Computed values

[r²SCAN] InNb2 (space group Cmcm, No. 63): density of states within about 0.2 eV of the Fermi level = 0.596 states/eV per atom
[r²SCAN] Au2CoIn2 (space group P3m1, No. 156): density of states within about 0.2 eV of the Fermi level = 0.387 states/eV per atom, spin polarisation near the Fermi level = -17.63 %, elastic constant C11 = 94.49 GPa, elastic constant C12 = 137.9 GPa, elastic constant C13 = 70.56 GPa, elastic constant C33 = 153.4 GPa
[PBEsol] Al5SiTe4 (space group I4/m): density of states within about 0.2 eV of the Fermi level = 0.277 states/eV per atom
[r²SCAN+rVV10] LaRuAl (space group C2/m): density of states within about 0.2 eV of the Fermi level = 0.587 states/eV per atom
[TPSS] CoNi4Si3Y2 (space group P-4m2, No. 115): density of states within about 0.2 eV of the Fermi level = 0.736 states/eV per atom, spin polarisation near the Fermi level = -11.09 %, largest spin moment on one atom = 1.638 μB
[LDA] IrLaPdSb2 (space group P4/nmm, No. 129): density of states within about 0.2 eV of the Fermi level = 0.426 states/eV per atom
[LDA] MnGe (space group P213), +3% uniaxial strain along [001]: density of states within about 0.2 eV of the Fermi level = 0.441 states/eV per atom, spin polarisation near the Fermi level = -26.09 %, largest spin moment on one atom = 2.268 μB; vs expt.: unstrained MnGe (B20, P213): ordered moment 1.81 μB (for Mn, neutron powder diffraction)
[mBEEF] 2H-tantalum disulfide, +1% biaxial strain parallel to (0001): density of states within about 0.2 eV of the Fermi level = 0.809 states/eV per atom
[PBEsol] C3SiTaV (space group P3m1, No. 156): density of states within about 0.2 eV of the Fermi level = 0.461 states/eV per atom
[vdW-DF] AlCuTi2 (space group P2_1/m, No. 11), -1.2% [100] uniaxial strain: density of states within about 0.2 eV of the Fermi level = 0.755 states/eV per atom
[HSE06] TaTe4W (space group Cmm2, No. 35), constrained to the WTiTe4 lattice: density of states within about 0.2 eV of the Fermi level = 0.321 states/eV per atom
[PBEsol] Co3Fe2Ni2Pt (space group Pmm2, No. 25): density of states within about 0.2 eV of the Fermi level = 0.862 states/eV per atom, spin polarisation near the Fermi level = -53.14 %, shear modulus (Hill average) = 103.8 GPa, Young's modulus (Hill average) = 271.3 GPa, largest spin moment on one atom = 2.752 μB, Poisson's ratio (Hill average) = 0.306
[r²SCAN] Cu7Ag2 (space group P-31m), +1.5% shear strain between [0001] and [1-100] (remark: doubtful): density of states within about 0.2 eV of the Fermi level = 0.252 states/eV per atom
[PBEsol] C4NV4W (space group R-3m, No. 166), constrained to the Ti4WC4N lattice: density of states within about 0.2 eV of the Fermi level = 0.573 states/eV per atom
[HSE06+D3(BJ)] NbS2 (space group R-3m): density of states within about 0.2 eV of the Fermi level = 0.463 states/eV per atom, mean Fermi velocity = 5.550 10⁵ m/s, shear modulus (Hill average) = 30.46 GPa, Young's modulus (Hill average) = 77.93 GPa, elastic constant C11 = 178.2 GPa, elastic constant C12 = 43.59 GPa
[HSE06] P4SSc5 (space group I4/mmm, No. 139), pressurized to 3 GPa: density of states within about 0.2 eV of the Fermi level = 0.150 states/eV per atom
[r²SCAN] Co4YZnZr2 (space group R-3m, No. 166): density of states within about 0.2 eV of the Fermi level = 0.609 states/eV per atom, spin polarisation near the Fermi level = -2.87 %, largest spin moment on one atom = 1.220 μB
[HSE06] KCaTa2O6 (space group Cmmm): density of states within about 0.2 eV of the Fermi level = 0.134 states/eV per atom
[SOGGA11] Ag3Au2 (space group R-3m, No. 166): density of states within about 0.2 eV of the Fermi level = 0.268 states/eV per atom
[r²SCAN] Ti3Cr2C2N3 (space group I4mm): density of states within about 0.2 eV of the Fermi level = 0.245 states/eV per atom, spin polarisation near the Fermi level = 16.85 %, largest spin moment on one atom = 2.783 μB
[PBEsol] RbHf2Cl6 (space group P-31m): density of states within about 0.2 eV of the Fermi level = 0.847 states/eV per atom
[HISS] L21 MnRu2Sb: density of states within about 0.2 eV of the Fermi level = 0.255 states/eV per atom, spin polarisation near the Fermi level = 48.85 %, shear modulus (Hill average) = 127.5 GPa, Young's modulus (Hill average) = 320.7 GPa, elastic constant C11 = 378.1 GPa, elastic constant C12 = 141.8 GPa
[PBEsol] CGaTaZr (space group P-3m1, No. 164): density of states within about 0.2 eV of the Fermi level = 0.287 states/eV per atom
[rSCAN] Al4Cu5 (space group I4/mmm, No. 139), -3% [100] uniaxial strain: density of states within about 0.2 eV of the Fermi level = 0.284 states/eV per atom